Calculated properties

At the r2SCAN+rVV10 shifted to the HSE06 gap level, Ba3SbAs (P21/c) shows a refractive index at long wavelengths of 2.99, an electronic permittivity of 8.92, a refractive index at 589 nm of 3.54, a birefringence at long wavelengths of 0.162, a birefringence at 589 nm of 0.209 and an onset of direct absorption at 1 per μm of 1.31 eV.
At the r2SCAN+rVV10 shifted to the HSE06 gap level, C26H42Si2 (P-1) shows a refractive index at long wavelengths of 1.88, an electronic permittivity of 3.53, a refractive index at 589 nm of 2.06, a birefringence at long wavelengths of 0.808, a birefringence at 589 nm of 1.172 and an onset of direct absorption at 1 per μm of 3.30 eV.
At the r2SCAN shifted to the HSE06 gap level, CsSi (P-43n) shows a refractive index at long wavelengths of 2.56, an electronic permittivity of 6.58, a refractive index at 589 nm of 3.17, an onset of direct absorption at 1 per μm of 2.18 eV, a computed onset above band gap of 0.04 eV and an onset of direct absorption at 10 per μm of 2.52 eV.
According to r2SCAN shifted to the HSE06 gap, HfPbSi2O7 (C2) has a refractive index at long wavelengths of 1.89, an electronic permittivity of 3.58, a refractive index at 589 nm of 1.92, a birefringence at long wavelengths of 0.067, a birefringence at 589 nm of 0.071 and a Abbe number of 39.
In the lab, AlPO4 (P3221) shows an electronic permittivity of 2.32 (in the basal plane, optical value quoted from Weber's handbook). In the lab, AlPO4 (berlinite, P3121) shows a refractive index of 1.524 (at 589 nm). According to r2SCAN shifted to the HSE06 gap, AlPO4 (P63mc) has a refractive index at long wavelengths of 1.39, an electronic permittivity of 1.94, a refractive index at 589 nm of 1.40, a birefringence at long wavelengths of 0.000, a birefringence at 589 nm of 0.000 and a Abbe number of 86.
According to r2SCAN+rVV10 shifted to the HSE06 gap, PtN2O6 (P21/c) has a refractive index at long wavelengths of 1.98, an electronic permittivity of 3.90, a refractive index at 589 nm of 2.05, a birefringence at long wavelengths of 0.151, a birefringence at 589 nm of 0.171 and a Abbe number of 17.
At the r2SCAN shifted to the HSE06 gap level, In2TeO6 (P42/mnm) shows a refractive index at long wavelengths of 1.95, an electronic permittivity of 3.80, a refractive index at 589 nm of 2.00, a birefringence at long wavelengths of 0.069, a birefringence at 589 nm of 0.062 and an onset of direct absorption at 1 per μm of 3.23 eV.
According to r2SCAN shifted to the HSE06 gap+SOC, Bi2S2ICl (Pmm2) has a refractive index at long wavelengths of 3.25, an electronic permittivity of 10.6, a refractive index at 589 nm of 3.96, a birefringence at long wavelengths of 0.894, a birefringence at 589 nm of 1.477 and an onset of direct absorption at 1 per μm of 1.42 eV.
At the r2SCAN+rVV10 shifted to the HSE06 gap level, ZnAl2Te2Se2 (P1) shows a refractive index at long wavelengths of 2.58, an electronic permittivity of 6.64, a refractive index at 589 nm of 2.77, a birefringence at long wavelengths of 0.043, a birefringence at 589 nm of 0.069 and a Abbe number of 10.
At the r2SCAN shifted to the HSE06 gap+SOC level, CaSr3Po4 (Cmmm) shows a refractive index at long wavelengths of 2.57, an electronic permittivity of 6.63, a refractive index at 589 nm of 3.01, a birefringence at long wavelengths of 0.001, a birefringence at 589 nm of 0.006 and an onset of direct absorption at 1 per μm of 2.03 eV.
According to r2SCAN+rVV10 shifted to the HSE06 gap, C13H22O4 (P-1) has a refractive index at long wavelengths of 1.57, an electronic permittivity of 2.46, a refractive index at 589 nm of 1.58, a birefringence at long wavelengths of 0.022, a birefringence at 589 nm of 0.023 and a Abbe number of 75.
According to r2SCAN+rVV10 shifted to the HSE06 gap, C18H14N4O2 (P-1) has a refractive index at long wavelengths of 1.88, an electronic permittivity of 3.54, a refractive index at 589 nm of 1.96, a birefringence at long wavelengths of 0.534, a birefringence at 589 nm of 0.653 and a Abbe number of 13.